Computed values

Be5STe4 (space group Imm2); TASK; calculated direct gap Eg,dir: 2.558 eV
CS2 (carbon disulfide) (space group No. 60); HSE06+D3; calculated direct gap Eg,dir: 4.105 eV; directionally averaged hole effective mass (harmonic mean): 1.368 mₑ
Pb2LaBiO6 (space group No. 12), constrained to the Ba2LaBiO6 lattice; GW (G0W0 from r2SCAN); calculated direct gap Eg,dir: 2.794 eV
BiO2 (bismuth dioxide) (space group No. 15); HSE; calculated direct gap Eg,dir: 2.353 eV; vs observed: optical gap 2.0 eV (monoclinic, powder, UV-Vis diffuse reflectance)
BaAg2GeS3Se (space group No. 4), (100) in-plane biaxial strain of -3%; LDA; calculated direct gap Eg,dir: 0.552 eV
C30H36Br2N2O4 (space group No. 2); RS-DDH; calculated direct gap Eg,dir: 4.031 eV
ordered In0.8Al0.2P0.6Sb0.4 (space group No. 44); HSE; calculated direct gap Eg,dir: 0.716 eV; directionally averaged hole effective mass (harmonic mean): 0.148 mₑ
RbNiO6I (space group No. 149); DD-RSH-CAM; calculated direct gap Eg,dir: 4.732 eV; median optical excitation energy: 8.482 eV
Cd2GeSe4 (space group No. 121); GLLB-SC; calculated direct gap Eg,dir: 2.524 eV
YAgO2 (space group No. 194); r²SCAN; calculated direct gap Eg,dir: 3.227 eV
ordered CuInTe1.5S0.5 (space group No. 5), +2.4% uniaxial deformation along [001], cell otherwise fixed; GW (G0W0 from HSE06); calculated direct gap Eg,dir: 0.899 eV
Cd3Be3S2Se4 (space group No. 156); HSE; calculated direct gap Eg,dir: 2.084 eV; directionally averaged hole effective mass (harmonic mean): 0.556 mₑ
Rb2HfCl4Br2 (space group C2/m), on the lattice of Cs2HfCl4Br2; HSE; calculated direct gap Eg,dir: 5.085 eV
CTe2 (carbon ditelluride) (space group No. 205), under 2 GPa; r2SCAN+rVV10; calculated direct gap Eg,dir: 1.099 eV
ordered Hf0.75Zr0.25O2 (space group No. 121), (001) in-plane biaxial strain of +1%; HSE06@PBE; calculated direct gap Eg,dir: 6.361 eV
POF (space group P21); SG4; calculated direct gap Eg,dir: 4.188 eV
Pb2Hg3S4Se (space group No. 44); PBEsol+D3(BJ); calculated direct gap Eg,dir: 0.629 eV
RbTe (space group No. 55), +1.6% uniaxial strain parallel to [100]; HSE06@PBE; calculated direct gap Eg,dir: 1.709 eV
AlSCl (space group R3m), +1.6% uniaxial strain along [11-20]; LDA; calculated direct gap Eg,dir: 3.465 eV
Na2PtC6N6 (space group No. 162), +1.5% biaxial strain parallel to (0001), zero out-of-plane strain; r2SCANh; calculated direct gap Eg,dir: 6.864 eV
zincblende mercury sulfide; sX-LDA; calculated direct gap Eg,dir: 0.212 eV; vs observed: HgS (F-43m): optical gap 0.54 eV (film, absorption edge from transmission and reflection)
Sn2Pb3Se2Te3 (space group No. 44); HSE; calculated direct gap Eg,dir: 0.289 eV
Mg2CdHgTe4 (space group I-4), -1.5% biaxial strain in the (001) plane; HSE; calculated direct gap Eg,dir: 1.928 eV; directionally averaged hole effective mass (harmonic mean): 0.314 mₑ; E_strain: 2.069 meV/atom; mean biaxial stress (tension positive): -0.626 GPa
SrCd2As2 (space group No. 164), +1.6% uniaxial strain parallel to [0001]; HSE06@PBE; calculated direct gap Eg,dir: 0.739 eV
GeSeS (space group No. 10); r2SCANh; calculated direct gap Eg,dir: 0.622 eV
r-boron nitride, under 6 GPa; r²SCAN; calculated direct gap Eg,dir: 5.409 eV; vs observed: BN (hexagonal (h-BN), P63/mmc): smallest direct gap 6.45 eV (film, doped, 300 K, photocurrent excitation spectroscopy)
O (oxygen) (space group No. 12), under 4.5 GPa; r2SCAN+D3(BJ); calculated direct gap Eg,dir: 1.062 eV
CsY2TlSe4 (space group No. 187); SG4; calculated direct gap Eg,dir: 2.179 eV
1T-hafnium diselenide (space group No. 164), -1.5% uniaxial strain parallel to [0001]; GLLB-SC; calculated direct gap Eg,dir: 2.212 eV; vs observed: unstrained HfSe2 (1T, P-3m1): smallest direct gap 2.02 eV (reflectivity)
C12H8AuN5O3 (space group No. 5), +1.5% biaxial strain parallel to (001), zero out-of-plane strain; rVV10; calculated direct gap Eg,dir: 1.208 eV
Sr4GeTeSe4 (space group No. 87); N12; calculated direct gap Eg,dir: 1.448 eV
Cu2SiSe3 (space group No. 9), (010) in-plane biaxial strain of +0.75%; B3LYP; calculated direct gap Eg,dir: 1.670 eV